With PBEsol, we obtain for neutral C at an interstitial site (C_i) in trigonal Sc3HfAl8 (P3m1) (36-atom supercell, referenced to the pure elements) an E_form of 1.51 eV. With r²SCAN+D4, we obtain for a two-dimensional (2D) nanosheet of rhombohedral MgTe (R-3m) (number of layers: 4) an IP of 5.82 eV. With PBEsol, we obtain for a (11-20) film of PdNi (about 8 Å thick, with Ru for the outermost Pd) a N(E) within ~0.2 eV of EF of 1.646 states/eV per atom, a spin polarization ratio near the Fermi energy of -38.72 % and a largest local spin magnetic moment μ_spin of 1.023 μ_B. Calculations on tetragonal ScZr5Ru4 (P4/mmm) with r²SCAN+rVV10 yield an enthalpy of formation of -0.53 eV atom⁻¹. With LDA, we obtain for tetragonal ordered HfIn0.5Al0.5 (P4/mmm) a N(E) within ~0.4 eV of EF of 0.664 states/eV per atom. Calculations on the (010) surface of La2NiPtO6 (P21/c) (8.5 Å film) with HSE12s (remark: doubtful) yield an electron work function of 5.62 eV. Calculations on orthorhombic Ir2Si (Pnma) with SevenNet-l3i5 (machine-learned potential) yield an atomic volume of 13.8 Å3/atom. Calculations on a two-dimensional (2D) nanosheet of rhombohedral ZrSHBr (R3m) (number of layers: 2) with HSE06+D3(BJ) (remark: doubtful) yield an IP of 7.31 eV. Calculations on a neutral In vacancy (V_In) (site 5 of 5) in orthorhombic In5GaP5Sb (Pmm2) (24-atom supercell, referenced to the pure elements) with PET-OMat-S (machine-learned potential) yield an E_form of 3.88 eV. Measurements on Fe3Ge (Pm-3m) find an ordered moment of 2.2 μB (for Fe, by magnetisation measurements). Calculations on Fe3Ge (Pm-3m) with MVS yield a N(E) within ~0.4 eV of EF of 0.454 states/eV per atom, a spin polarization ratio near the Fermi energy of -14.83 % and a largest local spin magnetic moment μ_spin of 2.696 μ_B. Calculations on the (110) surface of TlInF3 (C2/m) (4.2 Å film) with vdW-DF3-opt1 (remark: doubtful: it includes the strain energy of another functional's geometry) yield a γ_surf of 0.31 J m-2. Calculations on monoclinic AgAuC2N2S2 (Cc) with HSE06 yield an atomic volume of 22.2 Å3/atom. Calculations on orthorhombic Ca2Pd5PtAl4 (Cmmm) with r2SCAN yield a volumetric mass density of 7.155 g/cm³, an average nearest-neighbor distance of 2.649 Å, a cell length a of 5.598 Å, a b-axis lattice constant of 9.712 Å, a lattice parameter c of 7.814 Å and an average distance from Pt to its 8 nearest neighbors of 2.667 Å. Calculations on Al substituting for Pd (Al_Pd) (4-fold site) in Fe2P-type Pd2Ge (5.56% Al-doped) with r2SCAN yield a N(E) within ~0.4 eV of EF of 0.209 states/eV per atom. Calculations on substitutional Ir (Ir_Rh) in Rh (site fraction 1/27) with LDA (remark: doubtful: it includes the strain energy of another functional's geometry) yield a substitution energy of -0.08 eV. With PBEsol+D3(BJ), we obtain for rhombohedral ordered Ga0.4Al0.6 (R-3m) a N(E) within ~0.2 eV of EF of 0.383 states/eV per atom.